According to PBEsol, Ta3Ge5As [C2] has a computed band gap of 0.00 eV.
At the HSE06 level, MgZr3 [I4/mmm] ((001)-plane biaxial strain: -1.5%) shows a computed band gap of 0.00 eV.
According to HSE06, Ba2Ga3Si [P6/mmm] has a computed band gap of 0.00 eV.
At the HSE06 level, TaHf2Mo3Al2 [C2] shows a computed band gap of 0.00 eV.
According to HSE06, BiCsS2 [R-3m] has a computed band gap of 1.90 eV. In experiments on BiCsS2 (γ), the band gap is 1.1 eV.
At the HSE06 level, Co2Sb2Ta [P-3m1] shows a computed band gap of 0.00 eV.
According to HSE06, BeSeTe3Zn3 [Pmm2] has a computed band gap of 2.20 eV.
At the HISS+SOC level, BiAsSeTe2 [R-3m] shows a computed band gap of 0.17 eV.
At the r²SCAN0 level, AuNaS [Cmcm] shows a computed band gap of 3.90 eV.
At the HSE12s level, B2CNiRhY [I-4m2] shows a computed band gap of 0.00 eV.
According to HSE06, Al5IrNi2Ru2 [P4mm] (+3% strain applied along the [100] axis) has a computed band gap of 0.00 eV.
At the HLE17 level, B3 beryllium selenide ((111)-plane biaxial strain: +1.2%) shows a computed band gap of 4.00 eV. Measurements on unstrained BeSe (F-43m) find a band gap of 4.0 eV.
At the HSE06 level, MoPd3Ti4 [P4/mmm] shows a computed band gap of 0.00 eV.
According to r2SCAN, CdGeTeO6 [P312] has a computed band gap of 2.70 eV.
At the HISS level, HfNi5 [Cmmm] (+3% biaxial strain in the (100) plane) shows a computed band gap of 0.00 eV.
According to HSE12+SOC, Al2S3 [R-3] has a computed band gap of 3.52 eV. When Al2S3 (P61) is measured, the band gap is 4.1 eV.
According to mBJ, lutetium oxysulphide [P6_3/mmc] has a computed band gap of 4.76 eV. In the lab, Lu2O2S (P-3m1) shows a band gap of 4.48 eV (powder, diffuse reflectance).
At the SCAN level, BiLaO3 [R-3] (external pressure of 2 GPa) shows a computed band gap of 3.06 eV.
At the HSE06 level, NbRbSe3 [Cmc2_1] (in the RbNbS3 lattice) shows a computed band gap of 0.00 eV.
According to N12-SX, CdKLiTe2 [I-4m2] has a computed band gap of 2.25 eV.
According to HSEsol, NScZr [P-6m2] ((11-20)-plane biaxial strain: +0.75%) has a computed band gap of 0.00 eV.
According to Hartree-Fock, Cd2Hg2S2SeTe [Pm] (+1% strain applied along the [010] axis) has a computed band gap of 6.10 eV.
At the HISS level, Pb4S4SeSn [R-3m] ((0001)-plane biaxial strain: -1%) shows a computed band gap of 0.51 eV.
At the HSE06 level, BaCo2Sb2 [I4/mmm] (remark: doubtful: it relaxed to a cell whose proportions differ from the given one's by over 8%) shows a computed band gap of 0.00 eV.